tetragonal Cu2BaO2 in I41/amd, under +4.5% shear between [100] and [001] by DFT-HSE06 => computed electronic band gap 2.58 eV
rhombohedral BiTlS2 in R3m by DFT (LDA) => computed electronic band gap 0.55 eV; vs experimental value: BiTlS2 (R-3m): band gap 0.4 eV
rhombohedral TaSe2 in R-3m by HSE06+D3(BJ) => computed electronic band gap 0.00 eV; vs experimental value: TaSe2 (P63/mmc): band gap 0 eV (a metal, no gap)
orthorhombic ZnHg3Te4 in Amm2 by DFT-HSE06 => computed electronic band gap 0.37 eV